DFT results

crystal & symmetry & case & functional & remark & result & measured \\
\hline
PbB$_6$ & Pm$\bar{3}$m & - & r2SCAN & - & formation energy per atom 0.09 eV atom⁻¹ & - \\
Ba$_2$CeCd$_2$As$_4$ & R$\bar{3}$m & - & r2SCAN & - & ρ 5.93 g/cm³; decomposition energy ΔE$_d$ (compound minus competing phases) 29 meV/atom; E$_{coh}$ 3.52 eV atom⁻¹ & - \\
FeTe & P6$_3$/mmc & - & r2SCAN & - & volume per atom 20.9 A^3/atom & volume = 17.67 Å³/atom (diffraction) \\
Bi$_8$Te & Pnma & wavelength: 633, thickness: 10 & r2SCAN+rVV10 & - & color coordinate b* 2; CIE 1976 a,b chroma 2; solar absorptance α$_s$ (flat surface) 24 %; luminous transmittance in daylight (10 nm film) 13 %; energy width of the hyperbolic regime 0.00 eV; difference in %R between polarizations (λ = 633 nm) 12 points & - \\
CoBO$_3$ & C2/c & - & HSE06 & - & computed min. direct gap 3.54 eV & - \\
Au2InAlTe4 & I222 & temperature: 600, bands: hse06, carriers: holes, doping: 19 & perturbation theory (r2SCAN) & - & ε$_∞$ used in AMSET 8.0 & - \\
CaCoTi2O6 & R3 & - & r2SCAN+U & without LO-TO splitting & ω$_{max}$(Γ) 802 1/cm & - \\
BeAlAsTe & Pmm2 & - & r2SCAN & - & magnetization M 0.00 μB per atom & - \\
NaCaTmS$_3$ & C2/m & - & r2SCAN+rVV10 & - & modulus of rigidity 41 GPa; elastic modulus 100 GPa & - \\
SrIr$_2$As$_2$ & I4/mmm & (105) slab & r2SCAN & - & surface energy γ 0.66 J/m^2 & - \\
AgCd$_3$ & Fm$\bar{3}$m & (111) slab & r2SCAN & perhaps lowered by a distortion & surface energy γ 0.62 J/m^2 & - \\
Sr6Ca2YO9 & R-3 & - & phonons alone in r2SCAN, at 300 K & - & conduction-electron mean free path at room temperature calculated with r2SCAN plus any correction for spin-orbit interaction 12.1 nm; intrinsic (phonon-limited) resistivity ρ at room temperature 32.62 uOhm cm & - \\